DFT results

Q: What does vdW-DF-cx give for palladium ditelluride (space group P$\bar{3}$m1)?
A: The lattice constant a is 4.053 Å and the lattice constant c is 5.091 Å.
Experimentally, it has a = 4.037, c = 5.132 Å (CdI2 type, 300 K, powder XRD refinement).

Task: estimate the r2SCAN+D3 result for hcp Ho (space group P63/mmc).
Answer: lattice constant a 3.553 Å and lattice constant c 5.677 Å
In experiments on it, a = 3.58, c = 5.62 Å (hexagonal).

Q: What does PBE+D3 give for Be2C (space group Fm-3m)?
A: The lattice constant a is 4.274 Å.
Experiment gives it a = 4.339 Å (cubic).

Q: What does rVV10 give for orthorhombic lithium indium sulfide?
A: The lattice constant a is 6.964 Å, the lattice constant b is 8.075 Å and the lattice constant c is 6.566 Å.
Measurements on it find a = 6.874, b = 8.033, c = 6.462 Å (orthorhombic wurtzite-type (beta-NaFeO2 type), Pna21 setting, X-ray diffraction, on the paper's own axes).

Q: What does rVV10 give for Zr$_2$Ag (space group I4/mmm)?
A: The lattice constant a is 3.276 Å and the lattice constant c is 12.186 Å.
In experiments on it, a = 3.246, c = 12.004 Å (MoSi2 type).

Q: What does r2SCAN+rVV10 give for CaC2 (space group I4/mmm)?
A: The lattice constant a is 3.845 Å and the lattice constant c is 6.381 Å.
In experiments on it, a = 3.87, c = 6.37 Å (C11 tetragonal).

Q: What does BLYP give for skutterudite CeRu4Sb12?
A: The lattice constant a is 9.581 Å.
When it is measured, a = 9.266 Å (X-ray diffraction).

Task: estimate the revTPSS result for Cs2HgSe2 (space group Pbam).
Answer: lattice constant a 8.340 Å, lattice constant b 10.525 Å and lattice constant c 4.804 Å
Measurements on it find a = 8.185, b = 10.33, c = 4.711 Å (single crystal, 100 K, single-crystal X-ray diffraction, on the paper's own axes).

Task: estimate the BLYP result for β-gallium(II) sulfide (space group P6$_3$/mmc) (remark: it relaxed far from the starting structure).
Answer: lattice constant a 3.721 Å and lattice constant c 25.273 Å
As measured, it has a = 3.59, c = 15.44 Å (α, hexagonal).

Q: What does PBE0 give for double perovskite barium magnesium tungstate (space group Fm$\bar{3}$m)?
A: The lattice constant a is 8.099 Å.
When it is measured, a = 8.112 Å (single crystal, 300 K, single-crystal X-ray diffraction).

Task: estimate the DFT (LDA) result for vulcanite copper(II) telluride (space group Pmmn).
Answer: lattice constant a 3.179 Å, lattice constant b 3.886 Å and lattice constant c 6.857 Å
When CuTe (Pmmn) is measured, a = 3.155, b = 4.092, c = 6.956 Å (diffraction, on the paper's own axes).

Q: What does DFT (PBEsol) give for CsCdAuS$_2$ (space group Cmme)?
A: The lattice constant a is 6.544 Å, the lattice constant b is 13.787 Å and the lattice constant c is 6.083 Å.
In experiments on it, a = 6.583, b = 14.055, c = 6.037 Å (diffraction, on the paper's own axes).

Task: estimate the OFR2 result for D022 titanium trialuminide.
Answer: lattice constant a 3.814 Å and lattice constant c 8.533 Å
As measured, it has a = 3.84, c = 8.596 Å (tI8).

Q: What does DFT (LDA) give for 1T-zirconium(IV) sulfide (space group P$\bar{3}$m1)?
A: The lattice constant a is 3.595 Å and the lattice constant c is 5.653 Å.
Experimentally, it has a = 3.66, c = 5.85 Å (C6 (CdI2 type), 298 K).

Task: estimate the r2SCAN+D3 result for topaz-OH (Al$_2$SiO$_4$(OH)$_2$) (space group Pnma).
Answer: lattice constant a 8.936 Å, lattice constant b 8.495 Å and lattice constant c 4.653 Å

Task: estimate the LAK result for copper oxysulfate (space group C2/m).
Answer: lattice constant a 9.424 Å, lattice constant b 6.381 Å, lattice constant c 7.678 Å and cell angle β 122.36 degrees
When it is measured, a = 9.37, b = 6.319, c = 7.639 Å (on the paper's own axes).